Simulation summary

| Formula | Symmetry | Case | Method | Remark | Calculated band gap Eg [eV] | measured |
|---|---|---|---|---|---|---|
| Na2Bi2S3Se | Imm2 | uniaxial strain ε = +1.6% along [001] | DFT (PBE) | doubtful: the k-points may have missed a band edge, or a crossing of bands | 0.81 | - |
| wurtzite ZnTe | P63mc | -0.5% equibiaxial strain in (0001) | HSE06@PBE | - | 1.94 | ZnTe (P63mc): band gap = 2.3 eV (nanostructure, micro-photoluminescence of single nanowires at room temperature) |
| Ga4TeSeS2 | P3m1 | -0.8% equibiaxial strain in (0001) | HSE06@PBE | - | 0.86 | - |
| WMoTe4 | P-6m2 | - | GW (G₀W₀@PBE) | - | 1.03 | - |
| BaO2 | Cmcm | - | HSE06 hybrid DFT | - | 4.05 | - |
| AlBN2 | R3m | ε_biax = +2% in the (0001) plane, all other strains zero | GW (G₀W₀@PBE) | - | 4.65 | - |
| PbSiAs2 | P3m1 | - | PBE+D3(BJ) | - | 0.00 | - |
| LaIr3Ge2 | P6/mmm | +3% uniaxial strain along [1-100] | AM05 | - | 0.00 | - |